According to DFT (r2SCAN), ReAlMn$_2$O$_6$ in P2$_1$/c has a magnetic moment per atom of 0.0 μ_B/atom.
At the DFT (PBE) level, SiB2O5 in C2 shows a mean atomic volume of 24 Å³/atom.
According to DFT (r2SCAN), Co$_3$Fe$_5$ in Im$\bar{3}$m has a largest atomic magnetic moment of 2.96 Bohr magnetons, a magnetization of 2.43 T, a magnitude of the spin polarisation of the Fermi-level density of states of 9 % and an energetic preference for ferromagnetism over the lowest-lying alternative ordering of 219 meV per magnetic atom.
According to r²SCAN+rVV10, PbHgRh in P4/mbm (spin-unpolarized) has a formation energy per atom of -0.1 eV atom⁻¹.
In experiments on CsI3 (Pnma), the band gap is 1.79 eV (single crystal). At the r²SCAN+rVV10 level, CsI$_3$ in R$\bar{3}$m shows a calculated band gap of 1.8 eV.
According to DFT (PBE), Na2SrSn4 in Cmcm has a theoretical density of 4.28 g/cm³, a cohesion energy of 2.58 eV atom⁻¹ and a density of states at the Fermi level of 0.33 per eV per atom.
At the DFT (PBEsol) level, LiYO2 in Pnma shows a magnetic moment per atom of 0.0 μ_B/atom.
Measurements on CdLaCsTe3 (Cmcm) find a volume of 39.28 Å³/atom (293 K, diffraction). According to HSEsol, CdLaCsTe$_3$ in Cmcm has a mean atomic volume of 39 Å³/atom.
At the DFT (r2SCAN) level, TaCoCuAl4 in P4/mmm shows a magnetic moment per atom of 0.0 μ_B/atom.
At the r²SCAN+D4 level, RhTeI in P3m1 shows a theoretical density of 7.06 g/cm³ and an energy relative to the most stable decomposition products of 27 meV/atom.
At the hybrid DFT (HSE06) level, HfCa$_6$O$_8$ in Fm$\bar{3}$m shows a magnetic moment per atom of 0.0 μ_B/atom.
According to hybrid DFT (HSE06), CaAlO(BO3) in P-6 has a calculated band gap of 6.0 eV.
At the r²SCAN+U+rVV10 level, FeCsSiO$_4$ in P6$_3$ shows a magnetic moment per atom of 0.0 μ_B/atom.
At the DFT (r2SCAN) level, ScGdSb in P4/nmm (element: H) shows an avg. E$_{bind}$ of interstitial H of 0.84 eV atom⁻¹, a ΔV/V$_0$ on H insertion of -0.1 %, a moles of H atoms taken up per mole of host formula units of 0.5, an energy above the convex hull of competing phases when fully loaded with hydrogen of 19 meV/atom and a volume increment on hydrogen uptake, ΔV/N_H of -0.1 Å3.
Measurements on SmH2 (Fm-3m) find a density of 6.52 g/cm³. At the DFT (r2SCAN) level, fluorite-type SmH$_2$ shows a theoretical density of 6.53 g/cm³ and a density of states at the Fermi level of 0.23 per eV per atom.
In the lab, HgSe (F-43m) shows a volume of 28.07 Å³/atom (diffraction). At the r²SCAN+D4 level, cinnabar-type HgSe shows a mean atomic volume of 27 Å³/atom.
At the r²SCAN+rVV10 level, BiLi$_2$O$_2$I in Pmm2 shows a calculated band gap of 2.2 eV.
Experiment gives AlCuTe2 (I-42d) a band gap of 2.06 eV (approximate). Experiment gives AlCuTe2 (chalcopyrite, I-42d) a density of 5.5 g/cm³. At the HSEsol level, AlCuTe$_2$ in Pmc2$_1$ shows a calculated lowest direct bandgap of 1.72 eV, a theoretical density of 5.35 g/cm³ and an energy relative to the most stable decomposition products of 11 meV/atom.
According to DFT (r2SCAN), ScLa$_3$O$_6$ in R$\bar{3}$ has a theoretical density of 5.61 g/cm³, an energy relative to the most stable decomposition products of 44 meV/atom and a cohesion energy of 7.00 eV atom⁻¹.
According to hybrid DFT (HSE06), ordered Sn$_{0.5}$Ge$_{0.5}$I$_2$F$_2$ in Cmmm has a calculated lowest direct bandgap of 0.93 eV.
According to DFT (PBE), Sr2B6O11 in C2 has a theoretical density of 3.16 g/cm³, an energy relative to the most stable decomposition products of 10 meV/atom and a cohesion energy of 6.58 eV atom⁻¹.
According to DFT (r2SCAN), PbMg(TeO3)2 in P-3m1 has a formation energy per atom of -1.5 eV atom⁻¹.
When NaNO3 (R-3c) is measured, the volume is 12.69 Å³/atom (diffraction). According to DFT (r2SCAN), NaNO$_3$ in P$\bar{1}$ has a mean atomic volume of 13 Å³/atom.
At the DFT (r2SCAN) level, Mg2ZnWO6 in R3 shows a theoretical density of 6.22 g/cm³, an energy relative to the most stable decomposition products of 48 meV/atom and a cohesion energy of 5.46 eV atom⁻¹.